Calculated properties

Experiment gives PbF2 (Fm-3m) a band gap of 5.0 eV (CaF2 type, approximate). According to HSE06@PBE, fluorite-type lead difluoride has a calculated min. direct gap of 5.832 eV.

According to DFT (LDA), the hafnium titanium tin sulfide Hf2TiSnS8 (Cm) has a calculated min. direct gap of 0.485 eV.

According to PBE+D3(BJ), an ultrathin sheet of Sn3GeS8 (P2/m) (2 layers thick) has a calculated min. direct gap of 1.170 eV.

According to r²SCAN+D3(BJ), 4H-germanium has a calculated min. direct gap of 0.267 eV.

According to DFT-HSE06, delafossite copper indium oxide (R-3m) has a calculated min. direct gap of 2.416 eV.

In the lab, bulk PbSeO3 (P21/m) shows a band gap of 3.17 eV. According to HSE06@PBE, an ultrathin sheet of molybdomenite (lead(II) selenite) (3 layers thick) has a calculated min. direct gap of 4.062 eV.

At the PBEsol+D3 level, a (11-20)-oriented surface of bismuth gallium oxide BiGaO3 (R3c) (11.0 Å thick layer) shows a calculated min. direct gap of 2.343 eV.

At the DFT-HSE06 level, Hg2Zn3S4Se (Imm2) shows a calculated min. direct gap of 1.559 eV.

At the optB88-vdW level, an ultrathin sheet of W2S3Te (Pmn2_1) (2 layers thick) shows a calculated min. direct gap of 0.784 eV.

At the HSE06@PBE level, an ultrathin sheet of BiSbSTe2 (R3m) (1 layer thick) shows a calculated min. direct gap of 1.541 eV.

According to DFT-HSE06, an ultrathin sheet of Sb2Se2Te (R3m) (3 layers thick) has a calculated min. direct gap of 0.222 eV.

At the rev-vdW-DF2 level, a sheet of In2SeS (R3m) (1 layer) shows a calculated min. direct gap of 1.724 eV.

In the lab, bulk GaSb (ZnS type, F-43m) shows a band gap of 0.7 eV (298 K). According to DFT-PBE, the (110) surface of zinc-blende GaSb (F-43m) (4.3 Å film) has a calculated min. direct gap of 1.417 eV.

At the HSE06@PBE level, BaPSe3 (P2_1/c) shows a calculated min. direct gap of 3.080 eV.

When GaS (P63/mmc) is measured, the smallest direct gap is 2.92 eV (modulated reflectance at room temperature). At the HSE06@PBE level, GaS (gallium monosulfide) (P6_3mc) shows a calculated min. direct gap of 2.509 eV.

At the revPBE level, an ultrathin sheet of rhombohedral molybdenum(IV) sulfide (2 layers thick) shows a calculated min. direct gap of 1.705 eV.